{"compound": "M-neodymium orthotantalate", "method": "DFT (r2SCAN)", "ion-clamped dielectric constant": 4.28, "ionic contribution to the dielectric constant": 15.7, "refractive index n": 2.07, "birefringence": 0.104, "reflectance R (hν < Eg)": 0.121, "high-frequency polarizability α∞ [Å³ per formula unit]": 9.94, "measured": "electronic permittivity = 4.57 (M-type fergusonite, I2/a, ceramic, 300 K, infrared reflectivity fit)"}
{"compound": "ScSnTaO6", "space_group": "P42nm", "method": "DFT (r2SCAN)", "remark": "signs depend on the cell's orientation", "r33^ion [pm/V]": 2.71, "r13^ion [pm/V]": 0.16, "r51^ion [pm/V]": -0.08}
{"compound": "HgIn2S4", "space_group": "Fd-3m", "system": "electrons", "method": "HSE06 + spin-orbit coupling", "Seebeck coefficient (1e+18 cm⁻³ doping, 300 K) [μV/K]": -211, "Seebeck coefficient (1e+19 cm⁻³ doping, 300 K) [μV/K]": -69}
{"compound": "SrPtRuO6", "space_group": "No. 149", "system": "calculated at 300 K", "method": "DFT (r2SCAN)", "remark": "metallic, and in good metals electrons carry most of the heat; the lattice part leaves out scattering by electrons, so may be too high", "lattice thermal conductivity κL in the a direction [W/mK]": 6.9, "lattice contribution to the b-axis thermal conductivity [W/mK]": 6.9, "c-axis lattice thermal conductivity [W/mK]": 3.0}
{"compound": "ZnGeAs2", "space_group": "P-4m2", "system": "electrons", "method": "r²SCAN + spin-orbit coupling", "remark": "The undoped crystal's own electrons and holes change the coefficient by 10 μV/K or more up to 10¹⁹ per cm³ at 300 K, up to 10²⁰ at 600 K and up to 10²⁰ at 900 K, and the second set's often at heavier doping and lower temperature too. Those values hang on the overlap, and on giving electrons and holes the same relaxation time. r2SCAN can close a real gap", "Seebeck coefficient (1e+18 cm⁻³ doping, 600 K) [μV/K]": -8, "Seebeck coefficient (1e+19 cm⁻³ doping, 600 K) [μV/K]": -15, "Seebeck coefficient (1e+20 cm⁻³ doping, 600 K) [μV/K]": -61}
{"compound": "Ba2CuUO6", "space_group": "No. 87", "method": "DFT (r2SCAN)", "energy above the convex hull [meV per atom]": 21, "atomization energy per atom [eV atom⁻¹]": 5.88, "calculated density [g/cc]": 7.51, "ΔEf with SOC [eV atom⁻¹]": -2.860}
{"compound": "double perovskite Ba2CaTeO6", "system": "holes", "method": "r²SCAN + spin-orbit coupling", "Seebeck coefficient (1e+18 cm⁻³ doping, 600 K) [μV/K]": 823, "Seebeck coefficient (1e+19 cm⁻³ doping, 600 K) [μV/K]": 625, "Seebeck coefficient (1e+20 cm⁻³ doping, 600 K) [μV/K]": 427, "Seebeck coefficient (1e+21 cm⁻³ doping, 600 K) [μV/K]": 229}
{"compound": "SiH", "space_group": "No. 164", "method": "hybrid DFT (HSE06)", "ion-clamped dielectric constant": 5.58, "refractive index n": 2.36, "birefringence": 0.783, "reflectance R (hν < Eg)": 0.164, "high-frequency polarizability α∞ [Å³ per formula unit]": 4.67}